cubic SnMg$_6$O$_8$ (space group Fm$\bar{3}$m)
functional: HSE06+BSE
n at 589 nm including e–h interaction: 1.839

rhombohedral ordered Sn$_{0.5}$Ge$_{1.5}$Pb$_5$ (space group R3m)
functional: vdW-DF2
near-Fermi-level density of states (DOS, window half-width ≈ 0.4 eV): 0.311 states/eV per atom

RuZr5N5 (space group C2/m)
functional: DFT (PBEsol)
average volume per atom: 12.5 Å3/atom

tetragonal AgBiTe$_2$ (silver bismuth ditelluride) (space group P4/mmm)
functional: PET-OMAD-S (machine-learned potential)
average volume per atom: 28.5 Å3/atom
experiment: AgBiTe2 (P-3m1): volume = 29.89 Å³/atom (diffraction)

tetragonal Fe$_2$RuCr (space group P4/mmm), +2.4% uniaxial strain along [110]
functional: PBEsol+DMFT
largest long-lived d-shell local moment in the paramagnetic state: 0.708 μ_B
maximum instantaneous local moment of a d shell: 2.081 μ_B
mass enhancement factor: 1.783

Sc4BiTeSeS (space group P2/m)
functional: DFT (PBEsol)
average volume per atom: 21.6 Å3/atom

monoclinic SnBr$_2$I$_2$ (space group C2/c), at 1 GPa
functional: r2SCAN+D3(BJ)
longest Sn–neighbour distance in the first coordination sphere: 2.662 Å
relative volume variation: -9.619 %

rhombohedral ZnTa$_2$C (space group R$\bar{3}$m)
functional: DFT (PBEsol)
incompressibility: 196 GPa

U4ReOsAl6 (space group P-3m1), +1.5% uniaxial strain along [0001]
functional: r2SCAN meta-GGA
near-Fermi-level density of states (DOS, window half-width ≈ 0.4 eV): 0.845 states/eV per atom
spin polarization P close to the Fermi level: 59.94 %
largest on-site spin moment: 2.377 μ_B

Mn2Ga5 (space group P4/mbm), -4.5% biaxial strain in the (001) plane, other dimensions held
functional: HSE06 hybrid DFT
net magnetic moment μ: 0.83 μ_B/atom
experiment: unstrained Mn2Ga5 (P4/mbm): saturation moment per atom = 0.3871 μB (magnetisation measurement)

Ca2PbO4 (space group I4/mmm), on the lattice of Ca2ZrO4
functional: r2SCAN meta-GGA
m$_h$* (harmonic average over directions): 0.573 mₑ

monoclinic GaAgMg$_2$Te$_3$Se (space group Cc)
functional: AM05
m$_h$* (harmonic average over directions): 0.264 mₑ

hexagonal NiFeSb (space group P$\bar{6}$2m)
functional: WC
remark: not the ground state
average volume per atom: 14.6 Å3/atom

cubic AlRu$_4$Nb (space group F$\bar{4}$3m)
functional: PET-OMat-S (machine-learned potential)
longitudinal acoustic velocity (polycrystalline average): 5.625 km s⁻¹
speed of sound (shear waves, polycrystal): 2.313 km s⁻¹
Debye temperature from elastic wave velocities: 313.3 K

rhombohedral ZnPbTe$_2$ (space group R3m), +2% biaxial strain in the (0001) plane, other dimensions held
functional: SG4
conduction-band effective mass: 0.18 mₑ

monoclinic C$_6$H$_{14}$Cl$_4$CoN$_2$ (space group P2$_1$/c)
functional: DFT-LDA
net magnetic moment μ: 0.11 μ_B/atom

Cs3H2F (space group I4/mmm)
functional: PBEsol+D3
conduction-band effective mass: 0.46 mₑ

rhombohedral Hg$_2$SnMg$_2$S$_5$ (space group R3m)
functional: r2SCAN meta-GGA
near-Fermi-level density of states (DOS, window half-width ≈ 0.2 eV): 0.145 states/eV per atom

anatase titanium(IV) oxide (space group I4$_1$/amd), +1.12% shear strain between [001] and [100]
functional: DD-RSH-CAM
calculated band-gap energy: 4.60 eV
experiment: unstrained TiO2 (anatase, I41/amd): band gap = 3.2 eV (bulk)

monoclinic C$_5$H$_{10}$N$_2$Te$_2$ (space group C2/c), at 2 GPa
functional: HSE06+D3(BJ)
calculated band-gap energy: 1.95 eV

cubic ZnRh$_7$ (space group Fm$\bar{3}$m)
functional: DFT-LDA
calculated band-gap energy: 0.00 eV

Ta3Zr2Fe2 (space group C2/m), -1.2% biaxial strain in the (001) plane
functional: PET-OMAD-S (machine-learned potential)
average volume per atom: 16.8 Å3/atom

orthorhombic SnSSe (space group Pbcm)
functional: HSE06+D3(BJ)
remark: doubtful: it includes the strain energy of another functional's geometry
E − E(Ima2 order, 71% unlike pairs): -5.388 meV/atom

TiMoSe4 (space group Cmm2)
functional: N12-SX
calculated band-gap energy: 0.00 eV

hexagonal PbInTi$_4$N$_2$ (space group P$\bar{6}$m2), -1.2% biaxial strain in the (0001) plane
functional: DFT-LDA
near-Fermi-level density of states (DOS, window half-width ≈ 0.2 eV): 0.704 states/eV per atom

Mg2AlSbN4 (space group Pmn21)
functional: HSE06 hybrid DFT
calculated density: 4.214 g/cm3
mean NN distance: 1.946 Å
lattice parameter a: 6.483 Å
unit cell dimension b: 5.838 Å
lattice parameter c: 5.276 Å
average distance from the Al site to its 4 nearest neighbors: 1.900 Å

cubic LiNi$_4$Hf (space group F$\bar{4}$3m)
functional: DFT-LDA
average volume per atom: 11.9 Å3/atom

tetragonal TeO$_2$H$_2$ (space group P4/mmm)
functional: rev-vdW-DF2
remark: doubtful: two programs disagree under rev-vdW-DF2
average volume per atom: 22.9 Å3/atom

TiAl7 (space group Fm-3m), +1% biaxial strain in the (001) plane
functional: DFT-LDA
average volume per atom: 15.5 Å3/atom

Rb2HgSnSe4 (space group I-42m)
functional: r2SCAN meta-GGA
conduction-band effective mass: 0.27 mₑ

GeSn3O8 (space group P2/m)
functional: DFT (PBEsol)
frequency of the lowest Γ-point optical mode (negative values denote imaginary frequencies): 108.4 cm^-1

monoclinic Al$_8$GaInAs$_4$P$_6$ (space group Pm), +1.5% biaxial strain in the (001) plane, other dimensions held
functional: r2SCAN50
calculated smallest direct gap: 4.307 eV